Calculated properties

r2SCAN gives Au (+3% strain applied along the [001] axis) a density of 18.61 g/cm³, a mean distance to the nearest neighbour of 2.877 Å, a shortest distance from Au to its first shell of neighbours of 2.877 Å, a longest distance from Au to its first shell of neighbours of 2.941 Å and a mean transverse strain of -1.320 %. Experiment gives unstrained Au (native gold, Fm-3m) a density of 19.3 g/cm³.
HSE06 predicts that FeIr2Cd3 (space group P4/mmm) (remark: not the ground state) has a calculated band gap of 0.00 eV.
HSE06 predicts that Nb2Si (space group P-62m) has a formation energy of -0.61 eV/atom.
LDA predicts that LaPtSi2 (space group R-3m) has a density of states within about 0.2 eV of the Fermi level of 0.385 states/eV per atom and a mean Fermi velocity of 5.487 10⁵ m/s.
LDA predicts that Pb3Sn3SeS5 (space group Cm) (under biaxial strain of +1.5% in the (100) plane) has an energy relative to the unstrained cell of 2.560 meV/atom and a mean in-plane stress, positive in tension of 1.053 GPa.
HSE06 predicts that PdSi (space group Pm-3m) has a volume of 13.9 Å³/atom. Experimentally, PdSi (Pnma) has a volume of 14.65 Å³/atom (diffraction).
PBEsol gives Sr2HfS4 (space group Pbam) an electron effective mass of 0.52 m_e.
PET-OMAD-S+D3(BJ) (machine-learned potential) predicts that TiSe2Cl2 (space group P-1) (constrained to the ZrSe2Cl2 lattice) (remark: without LO-TO splitting) has a highest zone-center phonon of 337 cm-1.